First-principles data

- Heusler Rh<sub>2</sub>CuSn: mBEEF mean atomic volume 14.4 Å^3/atom [experiment: volume 14.51 Å³/atom (diffraction)]
- BeMn2O3 (Imm2), on the lattice of BeZn2O3: GGA-PBEsol (remark: without LO-TO splitting) highest phonon wavenumber at q = 0 (without LO–TO splitting) 793 1/cm
- Ru<sub>7</sub>Rh (P-6m2): BLYP electronic DOS in a window of about ±0.2 eV centered on the Fermi energy 0.846 states/eV per atom
- HfNbC<sub>2</sub> (P4/mmm): vdW-DF-C09 (remark: doubtful: it includes the strain energy of another functional's geometry) enthalpy of formation -0.90 eV/atom
- Ba<sub>2</sub>Sn<sub>3</sub>O<sub>8</sub> (C2/m), +1.5% biaxial strain in the (001) plane, other dimensions held: r²SCAN (remark: without LO-TO splitting) highest phonon wavenumber at q = 0 (without LO–TO splitting) 603 1/cm
- MnCaSe<sub>2</sub> (R-3m): GGA-PBEsol (remark: not the ground state; without LO-TO splitting) highest phonon wavenumber at q = 0 (without LO–TO splitting) 221 1/cm
- delta-Sb<sub>2</sub>Te, -1.6% uniaxial strain along [1-100]: HSE06+D3(BJ) mean atomic volume 29.5 Å^3/atom
- beryllium fluoride (I-42d): HSE06+BSE E<sub>b</sub> (lowest direct exciton) 2.412 eV, energy of the lowest optically active exciton 8.757 eV, BSE refractive index at 589 nm 1.319 [experiment: BeF2 (amorphous, glass): refractive index 1.27 (at 589 nm)]
- TiVAl<sub>2</sub> (I4/mmm): OFR2 electronic DOS in a window of about ±0.2 eV centered on the Fermi energy 0.651 states/eV per atom, ⟨v<sub>F</sub>⟩ 3.507 10⁵ m/s
- AuInTe<sub>2</sub> (R3m): GGA-PBEsol direction-averaged ρλ 63.97 10⁻¹⁶ Ω m², ρλ figure of merit for basal-plane transport 58.52 10⁻¹⁶ Ω m², ρ × λ parallel to the c axis 78.63 10⁻¹⁶ Ω m², Voigt-Reuss-Hill Poisson ratio ν<sub>VRH</sub> 0.387, aggregate compressional wave velocity V<sub>P</sub> 3.003 km s⁻¹, polycrystalline shear wave velocity 1.290 km s⁻¹
- MgPtPd<sub>2</sub> (P4/mmm): HSE06 (remark: doubtful) ⟨v<sub>F</sub>⟩ 4.725 10⁵ m/s
- CuAu-ordered GaAlN<sub>2</sub>: PET-OMAD-S (machine-learned potential) lowest Γ-point phonon frequency excluding acoustic modes (imaginary reported as negative) 246.0 1/cm, isotropic average of the lattice thermal conductivity tensor at 300 K 132.5 W m⁻¹ K⁻¹, lattice thermal conductivity κ<sub>⊥</sub> (normal to c) at 300 K 145.3 W m⁻¹ K⁻¹, c-axis κ<sub>lat</sub> at 300 K 106.9 W m⁻¹ K⁻¹, Tr(κ<sub>L</sub>)/3 at 300 K with zero isotopic mass variance 141.2 W m⁻¹ K⁻¹